Simulation summary

compound, space group, system, theory, result, experiment
LiF, Fm-3m, at 5 GPa, r2SCAN meta-GGA, melting point 1596 K, "LiF (rock-salt, Fm-3m) at ambient pressure: melting point 848 °C"
VTiO4, P-42_1m, "(100) biaxial strain, ε = -1.5%", DFT (PBEsol), lattice parameter c 5.698 Å; ρ_calc 4.526 g/cm³; ⟨d_NN⟩ 1.897 Å; shortest V nearest-neighbour distance 1.875 Å; longest V bond length in the first coordination shell 1.941 Å; out-of-plane strain normal to (100) 1.856 %, -
Sn3AlV12, Pmmm, under an applied pressure of 20 GPa, r2SCAN meta-GGA, longest V bond length in the first coordination shell 2.967 Å; volumetric strain -9.041 %, -
β-P4S5, -, -, PBE0, calculated E_gap 4.04 eV, -
Be4SeS3, P-43m, -, revPBE+D3(BJ), directionally averaged hole effective mass (harmonic mean) 0.426 mₑ, -
CuNaSe, P4/nmm, -, DFT (PBEsol), V/N 18.4 Å3/atom, volume 19.11 Å³/atom (diffraction)
TaCrSr4O8, Cmmm, -, PBE+U, formation enthalpy -3.20 eV atom⁻¹, -
Zr2CoNaF11, C2/m, uniaxial [010] strain of -2%, DFT (PBEsol), largest local spin magnetic moment μ_spin 2.567 μ_B; uniaxial stress (tension positive) -2.788 GPa, -